Computed values

| formula | symmetry | system | measured | method | result |
|---|---|---|---|---|---|
| Ba₂SbTaO₆ | Fm3̄m | - | - | GGA-PBE | mean electron effective mass 0.67 electron masses |
| epsilon-InSe | - | - | - | PET-OMAD-S+D3(BJ) (machine-learned potential) | volume 27 Å³ per atom |
| K2NiF4-type Sr₂SnO₄ | I4/mmm | +1.6% biaxial strain in the (110) plane, other dimensions held | unstrained Sr2SnO4 (Cmce): optical gap 4.6 eV (roughly, at an unstated temperature, by optical absorption) | GGA-PBEsol | calculated smallest direct gap 2.902 eV |
| ZrSi₂O₆ | C222 | - | - | GGA-PBEsol | volume 17 Å³ per atom |
| Zr₂CN | R3̄m | - | - | r²SCAN+rVV10 | density of states within about 0.4 eV of the Fermi level 0.243 states/eV per atom |
| CoCuPt | P6₃/mmc | - | - | PW91 | net magnetic moment 0.7 μB per atom |
| Zr2AlBiTe2 | P-4m2 | - | - | MACE-MPA-0 (machine-learned potential) | volume 24 Å³ per atom |
| Hg2Cr3O8 | P4bm | - | - | r²SCAN | net magnetic moment 0.2 μB per atom |